DFT results

Task: estimate the r2SCAN result for NaBaSrO6Cl (space group F-43m).
Answer: calculated E_gap 1.61 eV

Task: estimate the PBE result for LaY (space group R-3m).
Answer: cell parameter a 3.679 Å, c lattice constant 17.66 Å, calculated density 5.482 g/cm³, average nearest-neighbor distance 3.630 Å and smallest interatomic separation 3.630 Å

Q: What does PBEsol give for MoRu(11-20) (space group P-6m2) (4.1 Å thick film)?
A: The density of states within about 0.2 eV of the Fermi energy is 1.319 states/eV per atom.

Experiment gives Te (P3121) a volume of 34.00 Å³/atom (diffraction).
Task: estimate the PET-MAD-S 1.6 (machine-learned potential) result for trigonal tellurium.
Answer: volume per atom 36.5 Å3/atom

Task: estimate the r2SCAN+D3(BJ)-ATM result for a neutral Si vacancy defect (Vac_{Si}) in ordered Sn0.5Si0.5O2 (space group C222_1) (24-atom supercell, referenced to the pure elements).
Answer: E_f 14.25 eV

Q: What does PBEsol give for a neutral O vacancy (site 16 of 16) in Ba3SrMo4O16 (space group P1) (24-atom cell)?
A: The average displacement of first-nearest-neighbor atoms away from the defect site is 0.074 Å and the maximum displacement of a host atom from its unrelaxed position is 0.199 Å.

Task: estimate the r2SCAN+D3(BJ) result for an isolated sheet of ordered W0.5Mo0.5Se2 (space group C2/m) (2 monolayers).
Answer: electron affinity χ 3.88 eV

Q: What does MACE-MPA-0 (machine-learned potential) give for Si3Ge2Sn (space group P3m1)?
A: The lowest q = 0 optical phonon frequency ν_opt (minus sign if imaginary) is 60.77 cm⁻¹.

Q: What does PBE give for a neutral Mg antisite on the Pt site (Mg_{Pt}) in Li2Mg4PtNi (space group R-3m) (32-atom supercell, referenced to the pure elements)?
A: The E_f is 2.82 eV.

Q: What does PBEsol give for a neutral H vacancy defect (Vac_{H}) in tetragonal cesium bifluoride (32-atom supercell, referenced to the pure elements) (remark: doubtful: it includes the strain energy of another functional's geometry)?
A: The E_f is 3.98 eV.

Q: What does PBE give for a neutral Mg vacancy defect (Vac_{Mg}) (site 5 of 7) in Mg14ZnAl (space group Amm2) (cell size N_atoms = 32)?
A: The average displacement of first-nearest-neighbor atoms away from the defect site is -0.045 Å and the maximum displacement of a host atom from its unrelaxed position is 0.284 Å.

When PdCoO2 (R-3m) is measured, the work function is 7.8 eV (single crystal, (0001) face, scanning tunnelling microscopy).
Q: What does PBEsol give for delafossite PdCoO2(11-20) (space group R-3m) (7.0 Å thick film)?
A: The WF is 4.60 eV.

Task: estimate the PET-OMAD-S+D3(BJ) (machine-learned potential) result for a neutral W vacancy defect (Vac_{W}) in a sheet of tungsten disulfide (WS2) (biaxial ε_∥ = +1.2%, cell size 36 atoms, W-rich chemical potentials).
Answer: E_f 5.71 eV

Task: estimate the rVV10 result for the (110) surface plane of niobium nitride (NbN) (space group I4_1md) (7.1 Å thick film).
Answer: IP 3.14 eV

Q: What does SevenNet-0 (machine-learned potential) give for Li2TaNbO6 (space group R-3)?
A: The volume per atom is 11.0 Å3/atom.

Q: What does PBE give for ordered Ga0.2Al0.8As(100) (space group Imm2) (4.1 Å thick film)?
A: The E_surf is 0.55 J m⁻².

Task: estimate the SevenNet-l3i5 (machine-learned potential) result for YCo3NiB (space group P6/mmm).
Answer: volume per atom 12.4 Å3/atom

Task: estimate the PET-MAD-S 1.6 (machine-learned potential) result for the (11-20) surface of GaAlN2 (space group P3m1) (4.7 Å film).
Answer: E_surf 2.25 J m⁻²

Q: What does PBEsol give for a (100) film of TiPt (about 9 Å thick)?
A: The WF is 4.44 eV.

Q: What does PBE+D4 give for an isolated sheet of Sb2SeTe2 (space group R-3m) (3 monolayers) (remark: doubtful)?
A: The IP is 3.75 eV.

Q: What does PBE give for Yb4SO3 (space group Pm-3m) (remark: doubtful)?
A: The calculated density is 9.957 g/cm³, the average nearest-neighbor distance is 2.525 Å and the average distance from O to its 6 nearest neighbors is 2.525 Å.

Task: estimate the LDA result for an isolated sheet of ordered InSe0.5S0.5 (space group R3m) (layer count 1).
Answer: calculated E_gap 1.62 eV

Task: estimate the PBEsol result for an As substitutional on Si (As_{Si}) (next to 5 Ge and 5 W) in WGeSi (space group Cm) (1 in every 12 substituted).
Answer: density of states within about 0.4 eV of the Fermi energy 0.216 states/eV per atom

Q: What does MACE-MPA-0 (machine-learned potential) give for NbAlN2(11-20) (space group P-3m1) (7.2 Å thick film)?
A: The E_surf is 2.04 J m⁻².